With PET-MAD-S 1.6+D3(BJ) (machine-learned potential), we obtain for Au₂InGaO₄ (space group No. 58) a volume of 13.2 Å³ per atom.
Calculations on BSe (space group R-3m) with r2SCAN+D3(BJ) yield a volume of 16.2 Å³ per atom.
Calculations on rutile-type RuO₂ (+2% biaxial strain in the (110) plane) with GFN1-xTB (tight binding) yield a volume of 10.8 Å³ per atom. Experiment gives unstrained RuO2 (P42/mnm) a volume of 10.45 Å³/atom (diffraction).
Calculations on NaHClBr (space group No. 8) (+1.5% biaxial strain in the (100) plane) with r2SCAN+D3(BJ) yield a volume of 22.4 Å³ per atom.
With r2SCAN, we obtain for SrCaC₂O₆ (space group No. 148) a volume of 13.3 Å³ per atom. Experimentally, SrCaC2O6 (Pmc21) has a volume of 12.24 Å³/atom (diffraction).
With SevenNet-l3i5 (machine-learned potential), we obtain for Rh3CoGa2 (space group P2/m) a volume of 13.6 Å³ per atom.
Calculations on Fe₂PtPd (space group No. 123) (+0.8% biaxial strain in the (001) plane) with HSE06 yield a volume of 14.3 Å³ per atom.
With r2SCAN+D3(BJ), we obtain for Si₂MoWO₁₀ (space group No. 2) a volume of 12.3 Å³ per atom.
With LDA, we obtain for beta-As2Te3 (space group R-3m) a volume of 26.5 Å³ per atom. In the lab, As2Te3 (C2/m) shows a volume of 28.47 Å³/atom (diffraction).
Calculations on BaSeI (space group No. 12) with r2SCAN yield a volume of 39.8 Å³ per atom.
Calculations on Sn₄S₇O (space group No. 1) with PBEsol yield a volume of 26.3 Å³ per atom.
Calculations on MgHgC₄N₄S₄ (space group No. 82) with r2SCAN0 yield a volume of 20.8 Å³ per atom.
Calculations on CuAs₃O₈ (space group No. 12) with HSE12s (remark: doubtful: it relaxed to a cell whose proportions differ from the given one's by over 8%) yield a volume of 14.1 Å³ per atom.
Calculations on Zr2Ge (space group I4/mcm) with HSE06 yield a volume of 19.9 Å³ per atom.
With BEEF-vdW, we obtain for CdGeO₃ (space group No. 167) a volume of 10.9 Å³ per atom. Experimentally, CdGeO3 (C2/c) has a volume of 13.41 Å³/atom (diffraction).
Calculations on ordered Sn₀.₆₂₅Si₀.₁₂₅Ge₀.₂₅ (space group No. 8) with r2SCAN yield a volume of 29.9 Å³ per atom.
Calculations on IrO2 (space group P42/mnm) with HSE06 yield a volume of 10.4 Å³ per atom. Experimentally, it has a volume of 10.68 Å³/atom (diffraction).
With PBEsol, we obtain for ordered Sn₀.₅Ge₀.₅O₂ (space group No. 119) (at 5 GPa) a volume of 11.8 Å³ per atom.
Calculations on GeBi2SeTe3 (space group R3m) with vdW-DF2 yield a volume of 36.4 Å³ per atom.
With r2SCAN, we obtain for Ca₂MgS₃ (space group No. 71) a volume of 21.3 Å³ per atom.
Calculations on MgPd₂Ga (space group No. 194) with r2SCAN yield a volume of 16.5 Å³ per atom.
With CHGNet 0.3.0+D3(BJ) (machine-learned potential), we obtain for orthorhombic YInO₃ a volume of 13.1 Å³ per atom. In the lab, YInO3 (P63cm) shows a volume of 13.86 Å³/atom (diffraction).
With LDA, we obtain for InGa4P4Sb (space group R3m) a volume of 22.1 Å³ per atom.
Calculations on LuNa₂GaS₄ (space group No. 82) with PET-MAD-S 1.6 (machine-learned potential) yield a volume of 25.8 Å³ per atom.
Calculations on InGa3AlSb5 (space group R3m) with r2SCAN+SOC yield a volume of 30.2 Å³ per atom.
With LDA, we obtain for Mg₂ZnIn (space group No. 65) a volume of 19.2 Å³ per atom.
With MACE-MPA-0+D3(BJ) (machine-learned potential), we obtain for Mg₂CdZnO₄ (space group No. 8) (+1% biaxial strain in the (001) plane) a volume of 13.1 Å³ per atom.
With LDA, we obtain for Ti₂MoPt (space group No. 225) a volume of 14.6 Å³ per atom.
With PET-OMat-S (machine-learned potential), we obtain for GeHf₃C₃Sn (space group No. 38) a volume of 18.8 Å³ per atom.
Calculations on Ba3SnO (space group Imma) with HSE06 yield a volume of 32.6 Å³ per atom. Measurements on Ba3SnO (Pm-3m) find a volume of 32.34 Å³/atom (diffraction).
Calculations on ordered CdSe₀.₆Te₀.₄ (space group No. 71) with SCAN+rVV10 yield a volume of 24.6 Å³ per atom.
With HSE06, we obtain for OsRuFe₂P₈ (space group No. 12) (+2% uniaxial strain along [001]) a volume of 13.6 Å³ per atom.